Simulation summary

| Compound | Symmetry | System | observed | Functional | Remark | Result |
|---|---|---|---|---|---|---|
| rock-salt TiC | - | Mn_Ti defect, 1 of 16 replaced | - | DFT-r2SCAN | - | DOS near EF (about ±0.4 eV) 0.137 states/eV per atom; spin polarization near EF -0.53 %; total magnetic moment per cell 2.737 μB; largest atomic spin magnetic moment 2.481 μB |
| wurtzite CdTe | P6₃mc, hexagonal | (112̄0) face, 7.0-Å-thick slab | CdTe (P63mc): band gap 1.47 eV (film, UV-Vis absorption) | HSE06@PBE | - | calculated electronic band gap 2.4 eV |
| W₂Se₃Te | Pmc2₁, orthorhombic | - | - | DFT (LDA) | - | orientationally averaged effective hole mass (harmonic average) 0.911 mₑ |
| InAu₂Ag | F222, orthorhombic | - | - | DFT-r2SCAN | - | calculated electronic band gap 0.0 eV |
| chalcopyrite AgInS2 | I-42d | (110) surface, 8.2 Å film | bulk AgInS2 (chalcopyrite, I-42d): band gap 1.9 eV | HSE06@PBE | - | calculated minimum direct energy gap 2.194 eV |
| CuLi₂O₂ | Immm, orthorhombic | V_O⁰ defect, simulation box of 25 atoms | - | rSCAN | doubtful | DOS near EF (about ±0.4 eV) 0.292 states/eV per atom |
| LiAg | - | (10-10) film, about 8 Å thick, with Zn for the outermost Li | - | DFT-PBE | - | average distance from each atom to its closest neighbor 2.729 angstrom; thickness between the outermost atoms 6.624 angstrom; distance from a substituent to the closest unsubstituted atom of the slab 2.692 angstrom |
| Ti₃ZrO₈ | Pm, monoclinic | V_O⁰ defect (site 8 of 8), simulation box of 24 atoms | - | DFT-r2SCAN | - | mean radial shift ⟨Δr⟩ of the defect's first neighbours (negative if inward) 0.012 angstrom; maximum host-atom displacement 0.207 angstrom |
| GaN | - | (101̄0) face, 5.5-Å-thick slab | GaN (P63mc): ionisation energy 7.5 eV (p-type; sum of electron affinity and band gap) | PBEsol+D3 | - | ionization potential 6.0 eV |
| Mo₂WNbTa₂ | Cmm2, orthorhombic | - | - | DFT-r2SCAN | - | lattice parameter a 3.218 angstrom; lattice parameter b 4.631 angstrom; c-axis lattice parameter 13.46 angstrom |
| CoSBr | Pmmn, orthorhombic | sheet, number of layers: 1 | - | rVV10 | - | DOS near EF (about ±0.2 eV) 0.312 states/eV per atom |
| W2Mo2S7Se | Cm | Cl substituting for S (site 4 of 7), 1 in 14 | - | PET-OMat-S+D3(BJ) (machine-learned potential) | - | substitution energy 0.6 eV |